Calculated properties

Task: estimate the rigid-ion Morse (force field) result for BaCa5O6 [C2/m].
Answer: V/N 15 Å³/atom

Q: What does HSE06+D3 give for Ti3PtS8 [P-3m1]?
A: The V/N is 19 Å³/atom.

Task: estimate the MACE-MPA-0 (machine-learned potential) result for Co5NiS8 [F-43m].
Answer: V/N 14 Å³/atom

Q: What does r2SCAN-L give for Ta5W3 [Im-3m]?
A: The V/N is 17 Å³/atom.

Task: estimate the PBEsol result for LaPt2P [Cmmm].
Answer: V/N 19 Å³/atom

Q: What does SevenNet-l3i5 (machine-learned potential) give for NaRuBi2O6 [R3]?
A: The V/N is 14 Å³/atom.

Q: What does MACE-MPA-0 (machine-learned potential) give for ordered Sn1.5Si1.5C4 [R3m]?
A: The V/N is 12 Å³/atom.

Q: What does r2SCAN give for ZrTa3C4 [C2/m] (uniaxially strained by -0.8% along [100])?
A: The V/N is 12 Å³/atom.

Q: What does GFN1-xTB (tight binding) give for Ru9Ni [P-6m2] (-2.4% biaxial strain in the (0001) plane)?
A: The V/N is 13 Å³/atom.

Q: What does r2SCAN give for Pt3Ag2Cu2 [I4mm]?
A: The V/N is 15 Å³/atom.

Task: estimate the LDA result for BaNiSe2O8 [R-3].
Answer: V/N 13 Å³/atom

Task: estimate the SevenNet-l3i5 (machine-learned potential) result for Co5Pd [P4/mmm] ((110) plane strained biaxially by +1.5%).
Answer: V/N 12 Å³/atom

Task: estimate the PBEsol result for CaPbSn2O6 [Fm-3m].
Answer: V/N 13 Å³/atom

Q: What does PET-OMat-S (machine-learned potential) give for SrVFeP2 [I-4m2]?
A: The V/N is 18 Å³/atom.

Task: estimate the r2SCAN result for LuAg4 [I4/m].
Answer: V/N 19 Å³/atom
Experiment gives LuAg4 (I4/m) a volume of 18.50 Å³/atom (diffraction).

Q: What does r2SCAN give for CaMgF4 [Cmcm]?
A: The V/N is 13 Å³/atom.

Task: estimate the HSE06 result for KTlInTiCl6 [R3] ((11-20) plane strained biaxially by -1%).
Answer: V/N 31 Å³/atom

Task: estimate the PBEsol result for layered LiCrO2 [R-3m] (spins alternating (0001) planes).
Answer: V/N 9 Å³/atom
Measurements on LiCrO2 (R-3m) find a volume of 8.76 Å³/atom (diffraction).

Q: What does MACE-MPA-0 (machine-learned potential) give for BaTiS4 [C2/c] (-2% biaxial strain in the (100) plane)?
A: The V/N is 27 Å³/atom.

Task: estimate the HSE06+D3 result for ZrS3 [Cmcm] (uniaxially strained by +1.5% along [001]).
Answer: V/N 22 Å³/atom

Task: estimate the PET-OMat-S (machine-learned potential) result for LaFeIrSi2 [F222] (F222 ordered phase).
Answer: V/N 17 Å³/atom

Task: estimate the PBEsol result for Pb7S3SeTe3 [R3m] ((10-10) plane strained biaxially by -3%).
Answer: V/N 28 Å³/atom

Task: estimate the rev-vdW-DF2 result for BiIn2ScTe6 [Cm].
Answer: V/N 32 Å³/atom

Q: What does MACE-MPA-0 (machine-learned potential) give for Nb4WCr3N4 [Amm2] (uniaxially strained by -0.5% along [100])?
A: The V/N is 12 Å³/atom.

Task: estimate the PBEsol result for HfFe4Co [F-43m].
Answer: V/N 12 Å³/atom

Q: What does BLYP give for Cs2RuF6 [P-3m1]?
A: The V/N is 20 Å³/atom.

Q: What does PET-MAD-S 1.6+D3(BJ) (machine-learned potential) give for ordered Cd0.25Hg0.75Se0.5Te0.5 [Cmm2]?
A: The V/N is 32 Å³/atom.

Q: What does PBEsol give for Zr4TaN4 [I4/m] ((001) plane strained biaxially by +1%)?
A: The V/N is 13 Å³/atom.

Q: What does PET-OMat-S (machine-learned potential) give for In2AsSb [Ima2]?
A: The V/N is 33 Å³/atom.

Q: What does PBEsol give for Cd4CuO5 [I4/m]?
A: The V/N is 12 Å³/atom.

Q: What does BEEF-vdW give for Ca2IrO4 [I4/mmm]?
A: The V/N is 13 Å³/atom.
As measured, Ca2IrO4 (P-62m) has a volume of 11.70 Å³/atom (diffraction).

Q: What does PET-OMAD-S+D3(BJ) (machine-learned potential) give for C7Br9N [Fdd2]?
A: The V/N is 21 Å³/atom.